| Formula | Symmetry | Case | Theory | Remark | Result | experimental value |
|---|---|---|---|---|---|---|
| Zr3In | Pmmm | - | DFT (PBEsol) | without LO-TO splitting | highest-frequency Γ mode without LO–TO splitting 190 cm⁻¹ | - |
| Zr2GaP | R-3m | - | BLYP | without LO-TO splitting | highest-frequency Γ mode without LO–TO splitting 332 cm⁻¹ | - |
| Pt3Al | Pm-3m | uniaxial strain ε = -1.5% along [111] | r2SCAN meta-GGA | without LO-TO splitting | highest-frequency Γ mode without LO–TO splitting 223 cm⁻¹ | - |
| VPd2 | Immm | -2.4% uniaxial deformation along [001], cell otherwise fixed | PET-MAD-S 1.6 (machine-learned potential) | - | total energy per atom referenced to zero strain 7.207 meV per atom; axial stress under uniaxial loading (tensile positive) -7.332 GPa | - |
| ZrMoSe3Te | P3m1 | at 2 GPa | DFT-LDA | - | mean atomic volume 21.1 Å3/atom | - |
| ordered Sn0.5Ge0.5Se2 | P-42c | - | PET-OMat-S (machine-learned potential) | without LO-TO splitting | highest-frequency Γ mode without LO–TO splitting 289 cm⁻¹ | - |
| Mo2Ge | I4/mmm | - | r²SCAN+SOC | - | computed bandgap energy 0.00 eV | - |
| ZnSiPSb | Cc | +1.5% (001) biaxial strain | PBEsol+D3(BJ) | - | mean atomic volume 22.2 Å3/atom | - |
| RbK2Ag3Sb2 | R-3m | - | HLE16 | - | hole effective mass (harmonic mean over directions) 0.905 mₑ | - |
| WMoSn | I4/mmm | +1% (001) biaxial strain | vdW-DF3-opt2 | - | N(E) within ~0.2 eV of EF 0.365 states/eV per atom | - |
| GaAl2P2Sb | Imm2 | - | PET-OMAD-S+D3(BJ) (machine-learned potential) | - | Voigt–Reuss–Hill shear modulus 33.53 GPa; isotropic Young's modulus in the Voigt–Reuss–Hill (VRH) scheme 87.18 GPa; polycrystalline Poisson's ratio ν (Hill average) 0.300; Vickers hardness predicted by an empirical model 5.063 GPa; polycrystalline P-wave velocity 5.538 km/s; transverse sound velocity vt of the polycrystalline aggregate 2.960 km/s | - |
| NiPd5 | Cmmm | - | optB88-vdW | - | N(E) within ~0.2 eV of EF 1.868 states/eV per atom; spin polarization P close to the Fermi level -45.04 %; maximum local spin moment 0.875 Bohr magnetons | - |
| NbTiB4 | P6/mmm | - | HSEsol+SOC | - | computed bandgap energy 0.00 eV | - |
| GaN | - | +2% (10-10) biaxial strain | PET-MAD-S 1.6 (machine-learned potential) | without LO-TO splitting | highest-frequency Γ mode without LO–TO splitting 647 cm⁻¹ | unstrained GaN (P63mc): highest zone-centre phonon = 692 cm⁻¹ (300 K, inelastic x-ray scattering) |
| InAl2Se3 | C2/m | - | DD-r²SCANH | - | computed bandgap energy 2.62 eV | - |
| KSbTe2 | R3m | - | DFT (PBEsol) | without LO-TO splitting | highest-frequency Γ mode without LO–TO splitting 158 cm⁻¹ | - |
| PdAl2Se4 | I-42m | - | rMS-RPBEl | - | mean atomic volume 24.7 Å3/atom | - |
| HfNbZn2 | Fm-3m | - | HSE06 hybrid DFT | - | computed bandgap energy 0.00 eV | - |
| ScAuS2 | P3m1 | - | PET-MAD-S 1.6 (machine-learned potential) | - | formation enthalpy -1.29 eV/atom | - |
| MgPt2In | I4/mmm | - | HSE06 hybrid DFT | - | lowest q = 0 optical phonon frequency ν_opt (minus sign if imaginary) 77.90 cm⁻¹ | - |
| In2Al2PBi3 | P3m1 | keeping the In2Al2PSb3 lattice | SOGGA | without LO-TO splitting | highest-frequency Γ mode without LO–TO splitting 426 cm⁻¹ | - |
| Cs2ZnO2 | Ibam | - | DFT (PBEsol) | - | bulk modulus B0 27 GPa | - |
| Sb3AlNAs3 | Cm | keeping the In3AlNAs3 lattice | r2SCAN meta-GGA | without LO-TO splitting | highest-frequency Γ mode without LO–TO splitting 692 cm⁻¹ | - |
| VTiMo2Te8 | Pmm2 | - | rVV10 | - | N(E) within ~0.4 eV of EF 0.671 states/eV per atom; spin polarization P close to the Fermi level -7.26 %; maximum local spin moment 0.755 Bohr magnetons | - |
| Ta4NbCN4 | P3m1 | - | r2SCAN meta-GGA | - | computed bandgap energy 0.00 eV | - |
| Na4AlInI6 | C2/m | - | DFT (PBEsol) | doubtful: it relaxed to a cell whose proportions differ from the given one's by over 8% | polycrystalline P-wave velocity 2.648 km/s; transverse sound velocity vt of the polycrystalline aggregate 1.403 km/s; elastic Debye temperature θD 143.4 K | - |
| Sr2ZnBi2 | Cmc21 | - | DFT (PBEsol) | - | highest Gamma-point phonon wavenumber of the calculated cell 152.0 cm⁻¹ | - |
| VS2 | P63mc | - | HSE06+D3(BJ) | not the ground state; doubtful | computed bandgap energy 0.00 eV | - |
| SbSBr | C2/m | at 2 GPa | rVV10 | - | mean atomic volume 26.0 Å3/atom | SbSBr (Pnma) at ambient pressure: volume = 26.18 Å³/atom (diffraction) |
| LiBaAlSb2 | I-4m2 | - | r2SCAN meta-GGA | - | average lattice thermal conductivity at 300 K 1.897 W m-1 K-1; lattice thermal conductivity perpendicular to the c axis at 300 K 2.185 W m-1 K-1; κL along the c axis at 300 K 1.321 W m-1 K-1; orientation-averaged phonon thermal conductivity at 300 K for isotopically pure material 1.926 W m-1 K-1 | - |
| ordered AlP0.75As0.25 | Pmm2 | - | DFT (PBEsol) | - | lowest q = 0 optical phonon frequency ν_opt (minus sign if imaginary) 95.84 cm⁻¹; one-third of the trace of the high-frequency dielectric tensor 8.598; average lattice thermal conductivity at 300 K 40.34 W m-1 K-1; orientation-averaged phonon thermal conductivity at 300 K for isotopically pure material 40.34 W m-1 K-1; directionally averaged long-wavelength refractive index 2.932 | - |
| LuScIn | P4/nmm | - | PET-OMAD-S (machine-learned potential) | - | C11 67.80 GPa; C12 45.99 GPa; C13 40.62 GPa; C33 111.9 GPa; C44 -7.07 GPa | - |